{"compound": "Na2BO2(OH)", "space_group": "Pnma", "method": "r²SCAN", "enthalpy of formation [eV atom⁻¹]": -2.03}
{"compound": "WAl6Ge", "space_group": "P312", "method": "the RPA on formation and cohesion (on r2SCAN's orbitals)", "energy of formation from the elements within the RPA [eV atom⁻¹]": -0.017, "E_coh (RPA) [eV atom⁻¹]": 3.97}
{"compound": "ThNi5P2", "space_group": "Immm", "method": "GGA-PBEsol", "compression modulus [GPa]": 192}
{"compound": "RbInBr2", "space_group": "R-3m", "method": "r2SCAN+rVV10", "density [g cm⁻³]": 3.95, "ΔE vs. competing phases [meV per atom]": 61, "cohesive energy of the solid [eV atom⁻¹]": 2.92}
{"compound": "FeB-type ThSi", "method": "the RPA on the volume (on r2SCAN's orbitals)", "V_RPA [Å³ per atom]": 24.19, "observed": "volume = 24.08 Å³/atom (diffraction)"}
{"compound": "Sr2TiRuO6", "space_group": "P4/mmm", "method": "r²SCAN", "remark": "the magnetic order is undecided", "largest atomic magnetic moment [μB]": 1.10, "μ_0M_s [T]": 0.00, "unsigned degree of spin polarisation at EF [%]": 0.00, "min(E_non-FM) − EFM [meV per magnetic atom]": -1}
{"compound": "orthorhombic ErCrO3", "method": "r2SCAN+U", "density [g cm⁻³]": 8.27, "ΔE vs. competing phases [meV per atom]": -50}
{"compound": "Hf2TiC2", "space_group": "C2/m", "method": "PBEsol+DMFT at 600 K with a fixed double counting, paramagnetic", "PM-state E_gap (DMFT) [eV]": 0.0, "mass enhancement m*/m from DFT+DMFT": 1.08, "Sommerfeld constant per formula unit calculated within DMFT [mJ/(mol K²)]": 4.8, "instantaneous local moment (DFT+DMFT) [μB]": 1.541, "local magnetic moment at long times in dynamical mean-field theory [μB]": 0.09}